Calculated properties

1. Ga3 S1 Se2 in P3m1, No. 156, +1.5% (0001) biaxial strain: PET-OMAD-S+D3(BJ) (machine-learned potential) cell volume per atom 22.4 Å³/atom
2. Hg5 Se4 Te4 Zn3 in Cm, No. 8, Cm chemical order, 58% hetero-pairs: r2SCAN meta-GGA cell volume per atom 29.8 Å³/atom
3. Cu1 Mg2 in Fm-3m, No. 225: CHGNet 0.3.0 (machine-learned potential) cell volume per atom 20.2 Å³/atom; vs lab value: Cu1 Mg2 (Fddd): volume 18.22 Å³/atom (diffraction)
4. Al2 P1 Sb1 in I-42d, No. 122, uniaxial [100] strain of -1.6%: HSE06 hybrid DFT cell volume per atom 24.3 Å³/atom
5. Ag3 La1 Y1 Zn1 in Cm, No. 8, +1% (100) biaxial strain: DFT (PBEsol) cell volume per atom 21.8 Å³/atom
6. As1 La2 O8 P1 in I-4, No. 82, uniaxial [100] strain of -1%: DFT (PBEsol) cell volume per atom 12.7 Å³/atom
7. Na3 Te4 V1 in R3m, No. 160, external pressure of 1.5 GPa: DFT-LDA cell volume per atom 26.5 Å³/atom
8. As2 Cd2 Cs1 K1 in P3m1, No. 156: DFT (PBEsol) cell volume per atom 34.7 Å³/atom
9. C6 Co1 Cs2 N6 Na1 in Fm-3m, No. 225: HSE06 hybrid DFT cell volume per atom 20.6 Å³/atom
10. Co3 Mo1 Ru4 in Cmm2, No. 35, external pressure of 1.5 GPa: CHGNet 0.3.0 (machine-learned potential) cell volume per atom 12.9 Å³/atom
11. Cu2 Ga1 Mg1 in I-4m2, No. 119: DFT-LDA cell volume per atom 13.5 Å³/atom
12. Ba2 Bi1 O6 Ru1 in Fm-3m, No. 225: MACE-MPA-0 (machine-learned potential) (remark: not the ground state) cell volume per atom 15.9 Å³/atom; vs lab value: Ba2 Bi1 O6 Ru1 (Cmcm): volume 15.85 Å³/atom (293 K, diffraction)
13. Al1 Bi2 In5 P4 in P3m1, No. 156: DFT (PBEsol) cell volume per atom 28.2 Å³/atom
14. Nb2 O6 Sr1 in P-31m, No. 162, external pressure of 7.5 GPa: DFT (PBEsol) cell volume per atom 13.2 Å³/atom; vs lab value: Nb2 O6 Sr1 (P21/c) at ambient pressure: volume 13.18 Å³/atom (diffraction)
15. γ-Nb4N3 in I4/mmm, No. 139: r2SCAN meta-GGA cell volume per atom 11.9 Å³/atom
16. AuZn2Pb in P4/mmm: PET-OMAD-S (machine-learned potential) cell volume per atom 19.1 Å³/atom
17. As4 B3 Ga3 Sb2 in P3m1, No. 156, -1.2% (0001) biaxial strain: r2SCAN meta-GGA cell volume per atom 19.5 Å³/atom
18. La3 Ni2 O6 in I4/mmm, No. 139: SevenNet-0 (machine-learned potential) cell volume per atom 14.1 Å³/atom; vs lab value: volume 13.83 Å³/atom (298 K, diffraction)
19. Au9CuAg2 in Cmmm: PET-OMat-S (machine-learned potential) cell volume per atom 17.4 Å³/atom
20. InGaAlSb3 in P1, Cm order: DFT (PBEsol) cell volume per atom 26.6 Å³/atom
21. In1 Sb2 Zn2 in P-3m1, No. 164: DFT (PBEsol) cell volume per atom 24.3 Å³/atom
22. In2 N4 Sc1 Y1 in R3m, No. 160, +2% (0001) biaxial strain: r2SCAN meta-GGA cell volume per atom 13.2 Å³/atom
23. Ga1 Ge1 V1 in P3112, No. 151: DFT (PBEsol) cell volume per atom 14.3 Å³/atom
24. Pb8 S5 Se1 Te2 in P2/m, No. 10, uniaxial [001] strain of +4.5%: SOGGA11 cell volume per atom 28.4 Å³/atom